Computed values

Within PBE+D3, AuBr [P42/ncm] (-2.4% biaxial strain in the (001) plane) is found to have a calculated direct gap E_g,dir of 1.335 eV. Within PET-OMAD-S (machine-learned potential), AgCuAl [I4mm] is found to have a C11 of 121.0 GPa, a C12 of 121.1 GPa, a C13 of 103.8 GPa, a C33 of 154.7 GPa and a C44 of 72.72 GPa. Within DFT (PBE), ordered MgSe0.4Te0.6 [R3m] is found to have a calculated direct gap E_g,dir of 1.748 eV. Cr2NiCAs [Amm2] was studied in DFT (PBE), where its ΔH_f equals -0.1 eV per atom. FePt2Ni [P4/mmm] was studied in DFT (PBE), where its magnetic moment equals 1.2 μ_B/atom. Within hybrid DFT (HSE06), SbBN2 [R32] (at a pressure of 12 GPa) is found to have a calculated band gap of 0.4 eV. PbZnS2 [P-6m2] was studied in DFT-LDA (remark: without LO-TO splitting), where its highest optical phonon frequency at Γ equals 356 cm⁻¹. Within DFT (PBE), a two-dimensional structure of ZrPtS4 (uniaxially strained in-plane by -2%, normal to a shortest lattice vector) is found to have a calculated band gap of 0.7 eV. Within DFT (PBEsol), RbBi2 [Fd-3m] (on the lattice of KBi2) (remark: doubtful) is found to have a mean density of states in a window of roughly ±0.2 eV centred on E_F of 0.646 states/eV per atom. Within DFT (PBEsol), ScInO3 [R3c] (biaxial ε_∥ = +0.75%, (10-10) plane) is found to have a c-axis lattice parameter of 14.54 Å, a crystallographic density D_x of 5.612 g/cm3, a mean nearest-neighbour distance of 2.078 Å, a distance from oxygen to the closest atom in its first coordination shell of 2.062 Å, a distance from oxygen to the furthest atom in its first coordination sphere of 2.282 Å and an out-of-plane strain normal to (10-10) of -0.689 %. ordered Sc0.5In0.5N [R-3m] (biaxial ε_∥ = -2%, (10-10) plane) was studied in DFT (PBEsol) (remark: without LO-TO splitting), where its highest optical phonon frequency at Γ equals 601 cm⁻¹. Within DFT (PBEsol), Na3In2Cl5 [C2/m] (on the lattice of Na3Ag2Cl5) is found to have a calculated direct gap E_g,dir of 2.554 eV. Within PBE0, SrMnSb2 [I-4m2] (at a pressure of 8 GPa) is found to have a max. atomic spin moment m_s of 4.192 μ_B. As measured, SrMnSb2 (orthorhombic Pnma) at ambient pressure has an ordered moment of 3.8 μB (for Mn, neutron diffraction). Within HSE06@PBE, ordered W0.5Mo0.5Se1.75Te0.25 [P3m1] is found to have a calculated band gap of 1.0 eV. Within DFT (PBEsol), KCuTiN2 [P-4m2] (biaxial ε_∥ = +0.5%, (001) plane) is found to have a reciprocal of the direction-averaged inverse hole effective mass of 1.452 mₑ, a ΔE vs. the undeformed cell of 0.370 meV per atom and an average in-plane normal stress (+ tensile, − compressive) of 1.322 GPa. ordered MgGe0.5Si0.5O3 [R3] (-3.6% biaxial strain in (0001), no Poisson relaxation) was studied in HSE06@PBE, where its calculated direct gap E_g,dir equals 7.484 eV.